DFT (r2SCAN) gives TiInN2 [P4/mmm, no. 123] a bulk modulus B of 222 GPa.
DFT-PBE predicts that Zn7Cu3 [C2, no. 5] (in the Au7Cu3 lattice) has a N(E) within ~0.2 eV of EF of 0.318 states/eV per atom.
DFT-PBE gives LaLuAl2O6 [R32, no. 155] ((0001) plane strained biaxially by +2%) a V/N of 11.0 A^3/atom.
DFT-PBE gives a 2D slab of CrOCl a maximum atom-resolved spin moment of 2.835 μ_B.
Measurements on Mg3P2 (Pn-3m) find a volume of 20.75 Å³/atom (diffraction). PBE+D3 predicts that Mg3P2 [Pn-3m] has a V/N of 21.0 A^3/atom.
PBE+D3(BJ) gives Cd3Hg3Se2Te4 [P3m1, no. 156] (remark: doubtful: it includes the strain energy of another functional's geometry) a formation enthalpy of -0.26 eV/atom.
r2SCAN+D3(BJ) gives YSc2InN4 [I-4m2] a formation enthalpy of -1.59 eV/atom.
PET-OMat-S (machine-learned potential) predicts that NbNiSi4 [R-3m, no. 166] has a Hill shear modulus of 68.46 GPa, a Hill Young's modulus EH of 176.4 GPa, a c11 of 211.1 GPa, a c12 of 109.8 GPa, a c13 of 82.56 GPa and a c33 of 279.6 GPa.
SevenNet-l3i5 (machine-learned potential) predicts that ordered CdS0.4Se0.2Te0.4 [I-4m2, no. 119] (uniaxial strain ∥ [001]: +1.2%) has a strain energy Es of 0.307 meV atom⁻¹ and a σ_uniaxial (tensile > 0) of 0.271 GPa.
DFT-PBEsol gives ordered Mg0.5Cd0.5Se [P3m1, no. 156] (in the MgCdS2 lattice) a theoretical lowest direct bandgap of 1.865 eV.
MACE-MPA-0+D3(BJ) (machine-learned potential) gives Al2NP [R3m] a Hill shear modulus of 51.19 GPa, a Hill Young's modulus EH of 133.7 GPa, a c11 of 172.3 GPa, a c12 of 76.47 GPa, a c13 of 71.48 GPa and a c33 of 268.8 GPa.
rVV10 gives In2B4N3Sb3 [P3m1] a formation enthalpy of 0.44 eV/atom.